Simulation summary

At the DFT-LDA level, paraelectric LiNbO₃ shows a volume of 10.3 Å³/atom. When it is measured, the volume is 10.29 Å³/atom (diffraction).